## Pd<sub>2</sub>NiK<sub>2</sub>O<sub>6</sub> [#12]
r2SCAN+U results
formation energy: -1.2 eV/atom

## IrRh<sub>3</sub>Ba<sub>2</sub>Ge<sub>4</sub> [#115]
DFT (r2SCAN) results
mean interband ε2 from 800 to 2500 nm: 21

## PaSiO<sub>4</sub>F [#12]
r2SCAN with spin–orbit coupling results
valence spin splitting: 0.00 meV
valence spin splitting coefficient α: 0.00 eV Å
conduction spin splitting: 0.00 meV
conduction spin splitting coefficient α: 0.00 eV Å

## Rb2ThMo3O12 [C2/c]
DFT (r2SCAN) results
mean Bader charge (Rb): 0.90 e
mean Bader charge (Th): 2.89 e
mean Bader charge (Mo): 2.72 e
mean Bader charge (O): -1.07 e

## IrAl<sub>2</sub>In<sub>2</sub>Ba<sub>5</sub>O<sub>13</sub>Cl [#194]
DFT (r2SCAN) results
electron density of states mass: 8.3 m_e
effective density of conduction states at 300 K: 6e+20 per cm³
distance to the next conduction band of its spin: 0.00 eV
hole mass: 26 m_e
hole density of states mass: 10 m_e
effective density of valence states at 300 K: 8.5e+20 per cm³

## In<sub>2</sub>PdY<sub>5</sub> [#55]
DFT (r2SCAN) results
unscreened plasma energy of free electrons: 1.86 eV
least unscreened plasma energy over polarisations: 1.55 eV
lowest plasmon: 12.24 eV
plasmonic quality −ε1/ε2 at 633 nm: 0.34
sunlight absorbed by an opaque piece: 45 %
daylight through a 10 nm film: 38 %

## Rb3Pu2Br8 [C2/m]
r2SCAN+U results
theoretical band gap with spin-orbit coupling: 0.00 eV

## Hf<sub>3</sub>B<sub>3</sub>C [#63]
DFT (r2SCAN) results
mean Bader charge (Hf): 1.75 e
mean Bader charge (B): -1.02 e
mean Bader charge (C): -2.20 e

## Ra<sub>4</sub>PoI<sub>5</sub> [#71]
r2SCAN+rVV10 results
electrons per atom (filled shells, Po 6p): 5.4
band centre from the Fermi level (filled shells, Po 6p): -3.62 eV
electrons per atom (filled shells, I 5p): 5.8
band centre from the Fermi level (filled shells, I 5p): -5.16 eV

## SrNb5Se8 [C2/m]
DFT (r2SCAN) results
log moment slope with log volume: 3.25
hydrostatic bulk modulus: 83.7 GPa

## C<sub>16</sub>H<sub>15</sub>N<sub>3</sub>O<sub>6</sub> [#1]
r2SCAN+rVV10 results
volume: 9 Å³/atom
experiment: volume 9.05 Å³/atom (193 K, diffraction)

## BaCeMnN4 [P21/m]
hybrid DFT (HSE06) results
sizes of the largest moments within atomic spheres (Mn): 0.79 μB
sizes of the largest moments within atomic spheres (Ce): 0.17 μB